First-principles data

PbS (Pm-3m) by vdW-DF3-opt1 -> V/N 23.5 Å^3/atom; vs experiment: PbS (Fm-3m): volume 25.86 Å³/atom (120 K, diffraction)
hexagonal InBN₂ (P6̄m2, hexagonal) by rev-vdW-DF2 -> V/N 15.2 Å^3/atom
MnPtAu2 (P4/mmm) by PET-OMat-S (machine-learned potential) (remark: not the ground state) -> V/N 16.5 Å^3/atom
trigonal ordered Ge₀.₂₅Sn₀.₇₅S₁.₇₅Te₀.₂₅ (P3m1, trigonal) by r2SCAN+rVV10 -> V/N 23.2 Å^3/atom
Ba3Ta2CrO9 (P-3m1) by PBEsol -> V/N 13.0 Å^3/atom
orthorhombic NbWC₂ (Pmm2, orthorhombic) by PBEsol -> V/N 10.8 Å^3/atom
orthorhombic Ni₂Co₃RuSi₄ (Pmm2, orthorhombic) by PBEsol -> V/N 11.8 Å^3/atom
monoclinic PNO₂F₆ (C2/m, monoclinic), at a pressure of 1 GPa by MACE-MPA-0+D3(BJ) (machine-learned potential) -> V/N 12.0 Å^3/atom
ZrPdAuIn (F-43m) by TM -> V/N 18.3 Å^3/atom
orthorhombic Mg₅Zn (Pmma, orthorhombic) by MACE-MPA-0 (machine-learned potential) -> V/N 21.4 Å^3/atom
trigonal K₂AlF₆ (P3̄m1, trigonal), at a pressure of 5 GPa by r2SCAN -> V/N 12.3 Å^3/atom
rhombohedral Ga₃In₄As₄Sb₃ (R3m, rhombohedral), (0001)-plane biaxial strain: -2% by r2SCAN -> V/N 27.8 Å^3/atom
rhombohedral Ge₅Si₈C (R3m, rhombohedral), (0001)-plane biaxial strain: -1% by vdW-DF -> V/N 20.9 Å^3/atom
triclinic Fe₃AlInSi₃ (P1̄, triclinic), (001)-plane biaxial strain: -2% by PBEsol -> V/N 12.4 Å^3/atom
tetragonal Hf₂AuAl (I4/mmm, tetragonal) by HSE12 -> V/N 18.6 Å^3/atom
BeCdSeTe (P-4m2) by r2SCAN -> V/N 25.4 Å^3/atom
trigonal SrNb₂O₆ (P3̄1m, trigonal), (0001)-plane biaxial strain: -1.6% by PBEsol -> V/N 14.0 Å^3/atom; vs experiment: unstrained SrNb2O6 (P21/c): volume 13.18 Å³/atom (diffraction)
orthorhombic TeSeO₄ (Ima2, orthorhombic), (100)-plane biaxial strain: -3% by r2SCAN -> V/N 14.7 Å^3/atom; vs experiment: unstrained TeSeO4 (P1): volume 15.14 Å³/atom (diffraction)
orthorhombic RuIr₂Co (Pmmm, orthorhombic), parallel magnetic moments by BEEF-vdW (remark: doubtful) -> V/N 13.6 Å^3/atom
tetragonal Sr₂NiO₃Cl (P4/nmm, tetragonal) by PBEsol -> V/N 14.9 Å^3/atom
tetragonal TiCo₅As (P4/mmm, tetragonal) by PBEsol -> V/N 11.8 Å^3/atom
rhombohedral Al₃B₄N₆As (R3m, rhombohedral), (0001)-plane biaxial strain: +0.8% by r2SCAN -> V/N 9.1 Å^3/atom
antifluorite Be₂C by LAK -> V/N 6.7 Å^3/atom; vs experiment: volume 6.77 Å³/atom (diffraction)
monoclinic La₂Cr₂C₃ (C2/m, monoclinic) by PET-OMat-S (machine-learned potential) -> V/N 14.8 Å^3/atom
triclinic Zn₆S₂Te₃Se (P1, triclinic), at a pressure of 1 GPa by r2SCAN -> V/N 23.9 Å^3/atom
S (I4/mmm), at 1 GPa by HSE06+D3(BJ) -> V/N 20.4 Å^3/atom; vs experiment: S (Fddd) at ambient pressure: volume 25.78 Å³/atom (diffraction)
orthorhombic Li₂SiO₃ (Cmc2₁, orthorhombic) by rigid-ion Morse (force field) -> V/N 10.0 Å^3/atom; vs experiment: volume 9.83 Å³/atom (298 K, diffraction)
rhombohedral In₃GaBP₅ (R3m, rhombohedral) by GFN1-xTB (tight binding) -> V/N 22.7 Å^3/atom
tetragonal VMoCo₈ (P4/m, tetragonal) by r2SCAN (remark: doubtful) -> V/N 11.5 Å^3/atom
NaHg2AlS4 (I-42m) by PBEsol -> V/N 23.9 Å^3/atom
orthorhombic ordered In₀.₅Ga₀.₅Se₀.₂₅Te₀.₇₅ (Fmm2, orthorhombic) by PBEsol -> V/N 27.4 Å^3/atom
trigonal KCrTeO₆ (P312, trigonal), at a pressure of 5 GPa by PBEsol -> V/N 13.4 Å^3/atom